How well do first-principles methods describe C10H8F2O2 (P1)?

Volume
- calculated, r2SCAN+rVV10: 9.01 Å³/atom
- lab: 9.74 Å³/atom (180 K, diffraction)